Simulation summary

Ta3HfC2 (P-3m1), (0001) face by r2SCAN -> surface energy 3.01 J/m²
Bi12O20P (I23) by r2SCAN -> formation energy -1.42 eV per atom
ZnCaSr (P4/nmm) by r²SCAN+rVV10 -> bulk modulus 23 GPa
TbTeBr (Pmmn) by Meep, on r²SCAN with the gap of HSE06 -> wire-grid extinction ratio at 193 nm 36.0 dB, wire-grid transmittance at 193 nm 27 %
CuPt-ordered Ga2AsP by HSE06 -> calculated least direct gap 1.92 eV, calculated band gap with spin-orbit coupling 1.82 eV; vs expt.: Ga2AsP (alloy, F-43m): band gap = 2.0 eV (300 K); GaP0.5As0.5 (alloy, F-43m): smallest direct gap = 2.04 eV (polycrystal, 1e+17 carriers per cm³, 300 K, electroreflectance)
orthorhombic erbium manganite by r²SCAN+U -> formation energy -3.08 eV per atom
Al2GaN3 (Cmc21), temperature: 300 by Boltzmann equation in the hybrid HSE06 -> mean lattice thermal conductivity in HSE06 at 300 K 111.1 W/(m K), lattice thermal conductivity in its worst direction at 300 K by the Boltzmann equation in HSE06 105.09 W/(m K), ratio of the best direction's lattice thermal conductivity to the worst's at 300 K by the Boltzmann equation in HSE06 1.14, mean width of the phonons, as a share of their frequency, at 300 K by the Boltzmann equation in HSE06 0.28 %, share of the lattice thermal conductivity that is tunnelling between modes at 300 K by the Boltzmann equation in HSE06 0.17 %
Pt2LaB (P6222) by r2SCAN -> bulk modulus 136 GPa